Computed values

| Crystal | Symmetry | Case | Method | Remark | Result | lab value |
|---|---|---|---|---|---|---|
| ScZrNi₄Al₂ | No. 187 | - | HSEsol | - | density of states within about 0.2 eV of the Fermi energy 0.587 states/eV per atom; VRH shear modulus G 49.22 GPa; aggregate Young's modulus Y (VRH) 133.2 GPa; elastic stiffness c11 229.9 GPa; elastic stiffness c12 124.4 GPa; elastic stiffness c13 109.8 GPa | - |
| Rh5Mn | P4/mmm | - | PBEsol | - | average volume per atom 13.0 Å³ per atom | - |
| La₄SnAsTe₂ | No. 10 | - | LDA | doubtful: it includes the strain energy of another functional's geometry | formation energy per atom -1.42 eV/atom | - |
| Hf₄Ni₄BiSb₃ | No. 25 | - | r2SCAN+D3(BJ) | - | density of states within about 0.4 eV of the Fermi energy 0.554 states/eV per atom; relative energy E_rel (reference: Fmm2 ordering) -0.711 meV atom⁻¹ | - |
| CdBi₂S₄ | No. 12 | - | MACE-MPA-0 (machine-learned potential) | - | formation energy per atom -0.43 eV/atom | - |
| AlSiSb | No. 156 | -3% biaxial strain parallel to (112̄0) | r²SCAN | - | length of lattice vector a 4.114 Å; c 10.09 Å; theoretical density 3.874 g/cc; average distance from each atom to its closest neighbor 2.496 Å; smallest first-neighbour distance of silicon 2.413 Å; longest center-to-vertex distance in the Si coordination polyhedron 2.560 Å | - |
| ordered Hf₂IrAs₀.₇₅P₀.₂₅ | No. 8 | - | PET-OMat-S (machine-learned potential) | - | average volume per atom 18.7 Å³ per atom | - |
| Cs2Cu2Cd2Se3S | Cm | +2.25% uniaxial strain along [100] | M06-SX | - | computed bandgap 3.07 eV | - |
| B₂AsBi | No. 160 | - | PBEsol | - | average volume per atom 16.8 Å³ per atom | - |
| Au2HgSnS2Te2 | Fmm2 | - | r2SCAN+D3(BJ) | - | density of states within about 0.2 eV of the Fermi energy 0.080 states/eV per atom | - |
| ScPd3B | Pm-3m | on the lattice of LaPd3B | PBEsol | - | VRH Poisson's ratio 0.440 | - |
| C₁₄H₁₆Cl₂N₂O₆ | No. 2 | - | rVV10 | - | average volume per atom 9.5 Å³ per atom | volume 9.91 Å³/atom (180 K, diffraction) |
| ordered Ba₀.₅Sr₀.₅Cl₂ | No. 123 | - | LDA | - | average volume per atom 27.8 Å³ per atom | - |
| TaW2Al | Fm-3m | - | BEEF-vdW | - | formation energy per atom 0.13 eV/atom | - |
| CaAlGe | P-6m2 | - | LDA+SOC | - | density of states within about 0.2 eV of the Fermi energy 0.352 states/eV per atom; Fermi-surface average of v_F 6.698 10⁵ m/s | - |
| Hf₂VSe₄Te₂ | No. 8 | - | PBEsol+DMFT | - | highest long-lived on-site d-electron moment in the paramagnetic (PM) phase 1.606 μ_B; maximum instantaneous local moment of a d shell 2.279 μ_B; quasiparticle mass enhancement factor m*/m_b 2.686 | - |